DFT results

DFT-r2SCAN run on Fe2Ni (space group #63) finished: shear modulus μ = 66.1 GPa, modulus of elasticity = 177 GPa, ν = 0.34, D_calc = 8.15 g/cc, bulk modulus −V(∂P/∂V) = 184 GPa, universal elastic anisotropy (AU) = 2.8; vs experiment: Fe2Ni (alloy, Fm-3m): bulk modulus 101.6 GPa (298 K, adiabatic)